Calculated properties

| crystal | space group | case | method | remark | result | observed |
|---|---|---|---|---|---|---|
| tetragonal Ru$_3$Ni$_3$GeSi$_5$ | P4mm, No. 99 | - | DFT-PBEsol | - | bulk modulus 207 GPa | - |
| Nb7Ni | R-3m | on the lattice of Nb7Pt | HSEsol | - | theoretical band gap 0.00 eV | - |
| tetragonal FeNiAl$_2$ | P4/mmm, No. 123 | - | DFT (r2SCAN) | - | lattice constant a 2.875 Å; lattice constant c 5.602 Å; density 6.043 g/cm³; mean distance to the nearest neighbour 2.452 Å | - |
| triclinic Co$_2$Rh$_4$Ni$_5$ | P$\bar{1}$, No. 2 | - | DFT (r2SCAN) | - | magnetic moment 0.99 μB per atom | - |
| orthorhombic ScPtAuCu | Pmmm, No. 47 | - | DFT-PBEsol | - | density of states within about 0.2 eV of the Fermi level 0.649 states/eV per atom; mean Fermi velocity 3.833 10⁵ m/s | - |
| tetragonal RhNi$_3$Cu$_4$ | I4/mmm, No. 139 | pressure: 15 GPa | r2SCAN+rVV10 | - | density of states within about 0.2 eV of the Fermi level 1.115 states/eV per atom; spin polarisation near the Fermi level -67.54 %; largest spin moment on one atom 0.643 μB | - |
| tetragonal Ti$_3$Ru | P4/mmm, No. 123 | - | PET-OMat-S (machine-learned potential) | - | energy relative to the Immm structure 35.23 meV/atom | - |
| monoclinic Pt$_7$In$_3$ | C2/m, No. 12 | -1.6% strain applied along the [010] axis | DFT (r2SCAN) | - | density of states within about 0.2 eV of the Fermi level 0.506 states/eV per atom; energy relative to the unstrained cell 1.515 meV/atom; uniaxial stress, positive in tension -1.868 GPa | - |
| hexagonal Ti$_6$SiC$_2$ | P$\bar{6}$, No. 174 | - | DFT-PBEsol | - | density of states within about 0.2 eV of the Fermi level 0.527 states/eV per atom | - |
| rhombohedral Nb$_2$CoAl$_3$ | R$\bar{3}$m, No. 166 | - | N12 | - | lowest optical phonon at the zone centre (negative if imaginary) 156.2 cm⁻¹ | - |
| monoclinic Cu$_2$MnF$_6$ | C2/m, No. 12 | - | MGGAC | - | density of states within about 0.2 eV of the Fermi level 0.745 states/eV per atom; spin polarisation near the Fermi level -50.81 %; largest spin moment on one atom 3.989 μB | - |
| rhombohedral MoAl$_5$ | R32, No. 155 | - | HSEsol | - | density of states within about 0.2 eV of the Fermi level 0.249 states/eV per atom; shear modulus (Hill average) 99.34 GPa; Young's modulus (Hill average) 238.8 GPa; elastic constant C11 240.0 GPa; elastic constant C12 55.24 GPa; elastic constant C13 80.68 GPa | - |
| monoclinic Mo$_4$VSTe$_9$ | Cm, No. 8 | - | rVV10 | - | formation energy -0.24 eV per atom | - |
| rhombohedral AgMnSe$_2$ | R3m, No. 160 | - | DFT (LDA) | doubtful: it relaxed to a cell whose proportions differ from the given one's by over 8% | magnetic moment 0.55 μB per atom | - |
| monoclinic K$_2$SnSeTe | P2$_1$/m, No. 11 | +2.25% strain applied along the [010] axis | hybrid DFT (HSE06) | - | longest distance from Se to its first shell of neighbours 2.578 Å; mean transverse strain -0.469 % | - |
| 211 MAX phase Ti$_2$AlC | - | -3% strain applied along the [1$\bar{1}$00] axis | DFT (r2SCAN) | - | mean transverse strain 0.529 % | - |
| tetragonal VPt$_2$ | I4$_1$/amd, No. 141 | - | DFT-PBEsol | - | volume 14.2 Å³ per atom | VPt2 (Immm): volume 14.39 Å³/atom (diffraction) |
| orthorhombic TiNi$_5$ | Cmmm, No. 65 | - | PET-OMat-S (machine-learned potential) | without LO-TO splitting | highest zone-center phonon 273 cm⁻¹ | - |
| rhombohedral Ag$_2$MnSeO$_6$ | R3, No. 146 | parallel spin alignment | hybrid DFT (HSE06) | - | largest spin moment on one atom 2.945 μB | - |
| NbS$_2$ (niobium disulphide) | - | two-dimensional (2D) nanosheet | PET-OMat-S (machine-learned potential) | without LO-TO splitting | highest zone-center phonon 382 cm⁻¹ | - |
| matlockite-type PbFBr | - | - | r2SCAN+rVV10 | - | formation energy -1.99 eV per atom | - |
| YPtSn | F-43m | - | hybrid DFT (HSE06) | - | density of states within about 0.2 eV of the Fermi level 0.808 states/eV per atom; mean Fermi velocity 4.037 10⁵ m/s; shear modulus (Hill average) 34.76 GPa; Young's modulus (Hill average) 93.61 GPa; elastic constant C11 165.9 GPa; elastic constant C12 69.50 GPa | - |
| tetragonal strontium stannate | - | pressure: 3 GPa | hybrid DFT (HSE06) | - | volume 13.0 Å³ per atom | SrSnO3 (Pnma) at ambient pressure: volume 13.13 Å³/atom (diffraction) |
| tetragonal LiHg$_2$AlSe$_4$ | I$\bar{4}$, No. 82 | - | DFT (r2SCAN) | - | shear modulus (Hill average) 16.63 GPa; Young's modulus (Hill average) 44.32 GPa; elastic constant C11 58.03 GPa; elastic constant C12 38.94 GPa; elastic constant C13 36.63 GPa | - |